## corundum-type O3Ti2
r2SCAN results
cell volume per atom: 10.3 Å^3/atom
experimental value: volume 10.53 Å³/atom (diffraction)

## Os (space group P6_3/mmc)
PBE results
cell volume per atom: 14.3 Å^3/atom
experimental value: volume 13.98 Å³/atom (diffraction)

## ilmenite-type GeO3Zn
PBEsol results
cell volume per atom: 9.9 Å^3/atom

## AlGaInSb3 (space group Imm2)
PET-MAD-S 1.6+D3(BJ) (machine-learned potential) results
cell volume per atom: 30.6 Å^3/atom

## O12Sb3Sr5 (space group P-1)
PBEsol results
cell volume per atom: 14.6 Å^3/atom

## NNbTa (space group P4/nmm)
PBE results
cell volume per atom: 13.2 Å^3/atom

## Mn3Co2IrGe6 (space group Cmmm)
MACE-MPA-0 (machine-learned potential) results
cell volume per atom: 15.0 Å^3/atom

## As3I3Te2W4 (space group Pm)
PBE+D3(BJ) results
cell volume per atom: 22.9 Å^3/atom

## GdFeO3-type O3TiY
SevenNet-0 (machine-learned potential) results
cell volume per atom: 11.8 Å^3/atom
experimental value: volume 11.47 Å³/atom (127 K, diffraction)

## ordered InAs0.5P0.5 (space group P3m1)
r2SCAN results
cell volume per atom: 27.1 Å^3/atom

## As2O3 (space group Fdd2)
PBE+D3(BJ) results
cell volume per atom: 17.1 Å^3/atom
experimental value: As2O3 (P21/c): volume 15.41 Å³/atom (diffraction)

## BiO3Rb (space group Pm-3m)
r2SCAN results
cell volume per atom: 15.4 Å^3/atom